Calculated properties

## BaWAs3 [C2/m], at 1.5 GPa
r²SCAN results
V/N: 28 Å^3/atom

## HfPdCuGe2 [I-4m2]
r2SCAN+SOC results
ΔE_f: -0.4 eV/atom

## Mg4ZrAg [P4/mmm]
r²SCAN results
volumetric mass density: 3.952 g/cm³
mean nearest-neighbor separation: 2.971 Å
lattice constant a: 3.280 Å
unit cell dimension c: 11.57 Å
mean Zr-site bond distance (CN = 12): 3.180 Å

## AlSb [P42/mnm]
sX-LDA results
lowest optical phonon frequency at Γ (imaginary shown as negative): 15.61 cm^-1

## ZrVNb2N4 [Pmm2], on the lattice of ZrTaNb2N4
r²SCAN results
calculated energy band gap: 0.0 eV

## BeCu2GeSe3S [Cm]
PET-OMAD-S (machine-learned potential) results
G_H: 34.01 GPa
Young's modulus (Voigt–Reuss–Hill average): 88.40 GPa
maximum zone-centre phonon frequency ω_max of the modelled cell: 518.1 cm^-1
enthalpy of mixing ΔH_mix from the I-42m end members BeCu2GeS4 and BeCu2GeSe4: 3.302 meV per atom
Poisson's ratio (Hill): 0.300
polycrystalline longitudinal sound velocity: 4.785 km/s

## Co4PtAl5 [P4/mmm]
MS2 results
density of states within about 0.2 eV of the Fermi energy: 0.254 states/eV per atom

## CaScCu2Si2 [P-3m1]
LAK results
density of states within about 0.2 eV of the Fermi energy: 0.407 states/eV per atom

## In5GaSe3S3 [P3m1], +2.25% biaxial strain in the (0001) plane, other dimensions held
HSE06+D3(BJ) results
lowest optical phonon frequency at Γ (imaginary shown as negative): 17.47 cm^-1

## Mg2Cu3Bi [R-3m]
vdW-DF-cx results
V/N: 18 Å^3/atom

## yttrium orthoscandate [R3c]
GW (G0W0@r2SCAN) results
calculated minimum direct energy gap: 6.591 eV

## MgAl2Se4 [R-3m]
r2SCAN+D3(BJ) results
lowest optical phonon frequency at Γ (imaginary shown as negative): 41.76 cm^-1

## SnSi4Ge3C2 [Imm2]
HSE06 results
calculated energy band gap: 0.0 eV

## SnCu [P6/mmm]
TPSS results
ΔE_f: 0.0 eV/atom

## BaAu2Sb2 [P2_1/m]
r²SCAN results
V/N: 27 Å^3/atom

## Sn4GeS5 [R-3m]
MACE-MPA-0 (machine-learned potential) results
V/N: 24 Å^3/atom

## InGaB2Sb4 [Amm2]
r²SCAN results
lowest optical phonon frequency at Γ (imaginary shown as negative): 24.52 cm^-1

## Cu3Co4Ge2 [P-3m1]
HSE06 results
density of states within about 0.2 eV of the Fermi energy: 0.273 states/eV per atom
spin polarization ratio near the Fermi energy: -23.97 %
largest single-site spin moment (m_max): 1.976 μB

## NbRuSi [P4/nmm], on the lattice of NbCoSi
LDA results
density of states within about 0.2 eV of the Fermi energy: 0.654 states/eV per atom

## rhombohedral Bi2Te3 [R-3m], -3.6% uniaxial strain along [1-100], other dimensions held
HSE06+D3 results
calculated energy band gap: 0.8 eV
observed: unstrained Bi2Te3 (R-3m): band gap 0.21 eV

## NaKO [R3m]
PBEsol results
calculated minimum direct energy gap: 1.631 eV

## B4PAs2Sb [Pmm2]
PBE0 results
calculated minimum direct energy gap: 2.173 eV

## Ti2PdSi2 [Immm]
r2SCAN+SOC results
V/N: 15 Å^3/atom

## calcium thioaluminate [P-42m]
mTASK results
remark: doubtful
harmonic average of the effective mass of holes over crystal directions: 1.258 m_e

## ZrSn2S5Se [P3m1], -0.8% biaxial strain in the (0001) plane
GLLB-SC results
calculated energy band gap: 1.4 eV

## Sn4PbSeTe4 [Cm]
HSE06 results
calculated energy band gap: 0.4 eV

## NbRuAs [F-43m]
PET-MAD-S 1.6 (machine-learned potential) results
V/N: 18 Å^3/atom

## Ga2AlAsSb2 [I-4m2], -1% uniaxial strain along [110]
LDA results
density of states within about 0.2 eV of the Fermi energy: 0.357 states/eV per atom
E_strained − E_unstrained: 0.818 meV per atom
axial stress under uniaxial loading (tensile positive): -1.089 GPa

## Ba2MnH7 [Cm]
HSE06 results
lowest optical phonon frequency at Γ (imaginary shown as negative): 55.56 cm^-1

## VPd2Ni2 [C2/m]
r²SCAN results
ΔE_f: -0.1 eV/atom

## HfTiZr2S2Se6 [P1]
PET-OMat-S+D3(BJ) (machine-learned potential) results
V/N: 23 Å^3/atom

## Mg2GeSe4 [Fd-3m]
PBEsol results
ΔE_f: -0.7 eV/atom